## InLa4S9Sb (space group P4_12_12)
HSE06+D3 results
computed Eg (direct): 3.13 eV
measured: optical gap 2.07 eV

## BiO12Pb3V3 (space group Cc), on the r2SCAN structure
PBE0 results
computed Eg (direct): 4.56 eV

## CsInTe2 (space group C2/c), on the r2SCAN+rVV10 structure
CAM-B3LYP results
computed Eg (direct): 4.77 eV

## iridarsenite (iridium diarsenide), on the r2SCAN structure
r²SCANh results
computed Eg (direct): 1.62 eV

## Ga4Se7Sn (space group Pc), on the r2SCAN+rVV10 structure
DD-RSH-CAM with spin-orbit coupling results
computed Eg (direct): 3.05 eV
measured: band gap 2.55 eV

## Bi2O2Se (space group I4/mmm), on the r2SCAN structure
CAM-B3LYP results
computed Eg (direct): 4.63 eV

## Ba4LiO12Ta3 (space group P6_3mc)
PBE0 results
computed Eg (direct): 5.49 eV

## 1T-germanium diiodide
PBE results
computed Eg (direct): 2.33 eV
measured: band gap 2.59 eV (optical measurement)

## InRbS2 (space group C2/c), on the r2SCAN+rVV10 structure
G0W0 from r²SCAN, plus r²SCAN's shift by spin-orbit coupling results
computed Eg (direct): 3.93 eV

## BaCuFSe (space group P4/nmm), on the r2SCAN structure
CAM-B3LYP results
computed Eg (direct): 5.33 eV
measured: optical gap 3.0 eV (at about 300 K)

## szomolnokite (FeSO4·H2O) (space group C2/c)
vdW-DF2 results
computed Eg (direct): 0.67 eV

## NZP-type O12P3RbTi2
r²SCAN0 results
computed Eg (direct): 5.66 eV